Calculated properties

Compound & Symmetry & Case & Method & Remark & Result & experimental value \\
\hline
AgMgZnGaS4 & I-4 & - & vdW-DF3-opt2 & - & effective mass of electrons 0.18 mₑ & - \\
Mg₂SiGeO₆ & C2/m & - & LDA & - & K0 202 GPa & - \\
Ru₃W & P4/mmm & - & r²SCAN & doubtful & average electron speed at the Fermi level 4.740 10⁵ m/s & - \\
thortveitite-type In₂Si₂O₇ & - & -2.4% uniaxial strain along [010] & optB86b-vdW & - & average volume per atom 12.1 Å3/atom & unstrained In2Si2O7 (C2/m): volume 11.89 Å³/atom (300 K, diffraction) \\
SrBa₂NSb & P4/mmm & - & optPBE-vdW & - & heat of formation -0.96 eV per atom & - \\
Ti & P6/mmm & - & HSEsol & - & average volume per atom 16.5 Å3/atom & Ti (P63/mmc): volume 17.66 Å³/atom (diffraction) \\
In₂S₂Se & Immm & on the lattice of Sc2S2Se & GGA-PBEsol & without LO-TO splitting & highest phonon wavenumber at q = 0 (without LO–TO splitting) 384 cm⁻¹ & - \\
ZrGeO₄ & Cmmm & - & GGA-PBEsol & - & heat of formation -2.52 eV per atom & - \\
zircon-type LuAsO₄ & - & at 6 GPa & r²SCAN & - & lowest zone-center optical phonon frequency (negative if imaginary) 50.74 cm⁻¹; mean electronic dielectric constant ε∞ 3.454; directionally averaged long-wavelength refractive index 1.859; ne − no 0.109 & - \\
GaTeCl & P21/m & - & r2SCAN+D3(BJ) & - & ⟨d⟩ from the Te site to its 3 NNs 2.660 Å & - \\
V₃WZr₂ & R-3m & - & r²SCAN & - & average DOS within approximately ±0.2 eV of the Fermi level 1.482 states/eV per atom; unscreened plasma energy averaged over polarisation directions 3.500 eV; in-plane Drude plasma frequency 3.419 eV; c-axis Drude plasma frequency 3.655 eV; direction-averaged ρλ 9.947 10⁻¹⁶ Ω m²; resistivity–mean free path product in the basal plane 10.50 10⁻¹⁶ Ω m² & - \\
Ge₅S₂Se₃ & R-3m & - & r²SCAN & - & average volume per atom 21.1 Å3/atom & - \\
NbSe₂ & C2/m & - & HSE06+D3(BJ) & - & calculated energy gap 0.00 eV & NbSe2 (2H, P63/mmc): band gap 0 eV (a metal, no gap) \\
hexagonal-diamond Ge & P63/mmc & +2.4% biaxial strain in the (11-20) plane & vdW-DF3-opt2 & without LO-TO splitting & highest phonon wavenumber at q = 0 (without LO–TO splitting) 268 cm⁻¹ & unstrained Ge (4-layer polytype, P63/mmc): highest zone-centre phonon 299 cm⁻¹ (powder, Raman) \\
Hf2V3Mn & R-3m & - & r2SCAN+rVV10 & - & average DOS within approximately ±0.2 eV of the Fermi level 1.114 states/eV per atom & - \\
VWC₂ & P-6 & - & r2SCAN+SOC & - & average DOS within approximately ±0.4 eV of the Fermi level 0.355 states/eV per atom & - \\
Lu2SnN & R-3m & - & GGA-PBEsol & - & average DOS within approximately ±0.2 eV of the Fermi level 0.252 states/eV per atom; average electron speed at the Fermi level 6.708 10⁵ m/s; shear modulus (VRH average) 69.95 GPa; Young's modulus (Voigt–Reuss–Hill average) 173.3 GPa; elastic stiffness c11 211.5 GPa; elastic stiffness c12 51.85 GPa & - \\
TiTe2 & P63mc & - & HSE & doubtful: it includes the strain energy of another functional's geometry & heat of formation -0.84 eV per atom & TiTe2 (P-3m1): formation enthalpy -50.9 kcal/mol \\
Rb2ZrClBr5 & I4mm & - & GGA-PBEsol & - & mean electronic dielectric constant ε∞ 3.550; directionally averaged long-wavelength refractive index 1.884; ne − no -0.032 & - \\
Al₃Sc₂GaN₆ & P3m1 & - & r²SCAN & - & mass density 4.726 g/cm3; mean nearest-neighbor separation 2.105 Å; unit-cell edge length a 2.997 Å; lattice parameter c 14.67 Å; ⟨d⟩ from the Ga site to its 6 NNs 2.116 Å & - \\
MnFeAl2 & P4/mmm & - & r²SCAN & doubtful: it relaxed to a cell whose proportions differ from the given one's by over 8% & average volume per atom 13.3 Å3/atom & - \\
GaIn₂YN₄ & P3m1 & - & GGA-PBEsol & - & Debye temperature from elastic constants 358.7 K & - \\
NbTe₂Cl₂ & C2/m & - & r2SCAN+rVV10 & doubtful: it includes the strain energy of another functional's geometry & heat of formation -0.92 eV per atom & - \\
C49 ZrSi₂ & - & +3% uniaxial strain along [100] & LDA & - & average DOS within approximately ±0.2 eV of the Fermi level 0.281 states/eV per atom & - \\
MgBe2ZnS4 & P-42m & - & r²SCAN & without LO-TO splitting & highest phonon wavenumber at q = 0 (without LO–TO splitting) 557 cm⁻¹ & - \\
ScIn2AlN4 & Pmm2 & - & GGA-PBEsol & - & heat of formation -0.65 eV per atom & - \\
RhLiCs₂F₆ & P-3m1 & - & r2SCAN+D3(BJ) & - & static dielectric constant ε0 7.0 & - \\
Ir₇NiTa₄ & C2/m & -2% biaxial strain in the (001) plane & r2SCAN+rVV10+SOC & - & average volume per atom 14.5 Å3/atom & - \\
InCu3O2 & R-3m & - & GGA-PBEsol & - & average DOS within approximately ±0.2 eV of the Fermi level 0.077 states/eV per atom; shear modulus (VRH average) 9.82 GPa; Young's modulus (Voigt–Reuss–Hill average) 27.89 GPa; elastic stiffness c11 76.56 GPa; elastic stiffness c12 40.61 GPa; elastic stiffness c13 51.20 GPa & - \\
Zn₃Mg₂Se₅ & R3m & - & GGA-PBEsol & - & K0 57 GPa & - \\
Cs2NaRhF6 & Fm-3m & +3% biaxial strain in the (001) plane & GGA-PBEsol & - & static dielectric constant ε0 8.8 & - \\
Rh4AlGaSi4 & C2/m & - & LDA & doubtful: it includes the strain energy of another functional's geometry & heat of formation -0.66 eV per atom & - \\